{"formula": "RuLaBa₂O₆", "sg": "P1̄, No. 2", "case": "-0.5% biaxial strain in the (100) plane", "xc": "r2SCAN+rVV10", "remark": "not the ground state", "largest atomic spin magnetic moment [μB]": 1.809, "ΔE vs. the undeformed cell [meV/atom]": 0.405, "avg. in-plane stress (+ = tension) [GPa]": -0.827, "expt.": "unstrained RuLaBa2O6 (P-1): ordered moment = 1.96 μB (powder, for Ru, neutron diffraction)"}
{"formula": "PtTaGe", "sg": "P2₁/m, No. 11", "xc": "DFT (PBEsol)", "bulk elastic modulus [GPa]": 199}